DFT results

CaIn4Zn2 [I4/mmm] by DFT-r2SCAN -> volume per atom 23.5 A^3/atom
BaBi2O4 [C2/m], under an applied pressure of 4.5 GPa by rVV10 -> volume per atom 17.7 A^3/atom
In2GaAl2N5 [Imm2] by PET-MAD-S 1.6+D3(BJ) (machine-learned potential) -> volume per atom 12.4 A^3/atom
YCu4Al2 [I4/mmm] by DFT-PBEsol -> volume per atom 14.5 A^3/atom
Ta3Mo5 [Amm2] by PET-OMat-S (machine-learned potential) -> volume per atom 16.6 A^3/atom
MnCr2Se4 [P-1], under biaxial strain of -2% in the (001) plane by DFT-PBEsol -> volume per atom 18.1 A^3/atom
Ga2Al3P5 [I-4m2] by PET-OMat-S+D3(BJ) (machine-learned potential) -> volume per atom 20.2 A^3/atom
Hf2SnS3Se3 [P3m1], under biaxial strain of +1.5% in the (0001) plane by rVV10 -> volume per atom 25.0 A^3/atom
PtPbSeTe [Amm2] by rev-vdW-DF2 -> volume per atom 25.7 A^3/atom
KLiSe [P4/nmm], under an applied pressure of 1.5 GPa by DFT-PBEsol -> volume per atom 22.6 A^3/atom [expt.: KLiSe (P4/nmm) at ambient pressure: volume = 24.62 Å³/atom (diffraction)]
NaAuF6 [R-3] by r2SCAN+D3(BJ)-ATM -> volume per atom 12.8 A^3/atom
LaRuIrB2 [I-4m2] by DFT-HSE06 -> volume per atom 15.7 A^3/atom
SrGa2S2Se2 [Cccm] by DFT-PBEsol -> volume per atom 24.6 A^3/atom
Al3Ga2N4P [Imm2] by DFT-PBEsol -> volume per atom 12.3 A^3/atom
Ti3Rh2Pd [P4/mmm] by DFT-PBEsol -> volume per atom 14.7 A^3/atom
Ru2PtAl3 [Cmmm] by PET-OMat-S (machine-learned potential) -> volume per atom 13.8 A^3/atom
V5Pd [Cmmm], under an applied pressure of 1.5 GPa by r2SCAN+SOC -> volume per atom 13.3 A^3/atom
MgHg3S2Te2 [R3m] by PBEsol+D3(BJ) -> volume per atom 28.5 A^3/atom
RbCo2P2 [I4/mmm] by BLYP -> volume per atom 20.1 A^3/atom
Sc2Mn2RuSn [C2/m] by DFT-r2SCAN -> volume per atom 17.4 A^3/atom
CaCrMnP2 [I-4m2], under biaxial strain of -3% in the (100) plane by PET-OMat-S (machine-learned potential) -> volume per atom 15.1 A^3/atom
PbSnTe2 [R3m], +1.2% uniaxial strain parallel to [1-100] by DFT-PBEsol -> volume per atom 33.1 A^3/atom
TiAl2 [Cmmm] by HSE03 -> volume per atom 15.7 A^3/atom [expt.: volume = 16.09 Å³/atom (diffraction)]
Ba2Au [I4/mmm] by HISS -> volume per atom 43.0 A^3/atom
Sc2RuZn2 [I4/mmm] by rev-vdW-DF2 -> volume per atom 16.9 A^3/atom
HfRhNiZn [I-4m2] by DFT-HSE06 -> volume per atom 14.5 A^3/atom
CuAl7 [Fm-3m] by DFT (LDA) -> volume per atom 15.0 A^3/atom
TiPd5Si4 [P4/mmm] by MACE-MPA-0 (machine-learned potential) -> volume per atom 14.3 A^3/atom
Ba2GdSbO6 [Fm-3m] by DFT-PBEsol -> volume per atom 15.1 A^3/atom
LiCu2Rh3S6 [R-3] by DFT-r2SCAN -> volume per atom 15.2 A^3/atom
GeSi10C [P3m1] by PET-OMat-S (machine-learned potential) -> volume per atom 18.9 A^3/atom
Ba2IrCu [R3m] by DFT-r2SCAN -> volume per atom 35.4 A^3/atom